## hcp Co
r²SCAN results
compression modulus: 220 GPa
measured: bulk modulus 191.4 GPa (hcp)

## Ti2CrIr2CuGa2 [P-4m2], P-4m2 order with 33% unlike pairs
BEEF-vdW results
density of states N(E) averaged over approximately EF ± 0.4 eV: 0.738 states/eV per atom

## tetragonal CaTiO₃ [I4/mcm]
G0W0+BSE results
lowest direct exciton binding energy: 0.491 eV
n at 589 nm including e–h interaction: 2.438
measured: CaTiO3 (perovskite, orthorhombic, Pnma): refractive index 2.38 (at 589 nm)

## monoclinic CaWO₄ [P2/c]
PBEsol results
average volume per atom: 12.8 Å³ per atom
measured: CaWO4 (I41/a): volume 13.03 Å³/atom (diffraction)

## monoclinic Hf₂Te₃OCl₄ [Cm]
HSE06+D3 results
calculated band gap Eg: 1.98 eV

## Mn6NiAs2 [P-62m]
LDA+SOC results
remark: doubtful
net magnetization: 0.25 μ_B/atom

## tetragonal Pb₂HfZrO₆ [P4/mmm], using the Pb₂HfTiO₆ cell parameters
GW (G0W0 from r2SCAN) results
calculated band gap Eg: 3.04 eV

## monoclinic LiTaI₆ [C2/m]
r2SCAN+D3(BJ) results
average volume per atom: 36.4 Å³ per atom

## tetragonal Hf₂Ir [I4/mcm]
vdW-DF2 results
density of states N(E) averaged over approximately EF ± 0.2 eV: 0.905 states/eV per atom

## monoclinic Sr₂LuInTe₄ [P2/m]
HSE06 results
formation energy: -1.43 eV atom⁻¹

## orthorhombic Pt₃Ni₃Cd₂ [Pmmm]
r²SCAN results
compression modulus: 181 GPa

## hexagonal Fe₂CoPd [P6̄m2]
LDA results
calculated band gap Eg: 0.00 eV

## hexagonal Ta₆FeP₂ [P6̄2m]
HSE06 results
formation energy: -0.42 eV atom⁻¹

## monoclinic Fe₃Cu₂Co₂ [C2/m], using the Ru₃Cu₂Co₂ cell parameters
PBEsol results
density of states N(E) averaged over approximately EF ± 0.2 eV: 1.006 states/eV per atom
spin polarization near EF: -64.39 %
maximum spin magnetic moment on a single atom: 2.596 μ_B

## cubic Ge₇C [P4̄3m]
MACE-MPA-0 (machine-learned potential) results
formation energy: 0.26 eV atom⁻¹

## orthorhombic C₂H₄S₂ [Pna2₁], shear strain of +1.5% between the [010] and [100] directions
r2SCAN+D4 results
τ: 0.027 GPa

## orthorhombic Co₂Ni₂SnSi [Pmc2₁]
r²SCAN results
remark: doubtful: it includes the strain energy of another functional's geometry
formation energy: -0.13 eV atom⁻¹

## Pt2Cu3 [I4/mmm]
HSE06 results
frequency of the lowest Γ-point optical mode (negative values denote imaginary frequencies): 73.77 cm^-1

## monoclinic SrMg₃PbN₄ [Cm], -3% uniaxial strain parallel to [001]
LDA results
calculated minimum direct band gap: 0.383 eV

## rhombohedral Al₃BAs₄ [R3m]
HSE06 results
electron band mass: 0.15 m₀

## orthorhombic Mg₅Au₃ [Cmmm]
optPBE-vdW results
formation energy: -0.53 eV atom⁻¹

## monoclinic KZnSbBr₂Cl₄ [C2]
PET-OMat-S (machine-learned potential) results
remark: without LO-TO splitting
highest-frequency Γ mode without LO–TO splitting: 226 cm^-1

## AgAl2S4 [P-42m]
MACE-MPA-0 (machine-learned potential) results
formation energy: -0.72 eV atom⁻¹

## CoMo11 [Immm]
r²SCAN results
volumetric mass density: 10.02 g/cm^3
mean distance to the closest neighbouring atom: 2.696 Å
lattice parameter a: 4.427 Å
unit-cell edge length b: 6.279 Å
unit-cell parameter c: 13.29 Å
⟨d⟩ from the Co site to its 8 NNs: 2.715 Å